DFT results

Compound	Space group	Functional	Calculated band gap [eV]	experimental value
RbLaS2	#166	GGA-PBE	2.67	RbLaS2 (R-3m): optical gap 3.84 eV (at room temperature, from photoluminescence excitation spectra, on an Eu-doped single crystal)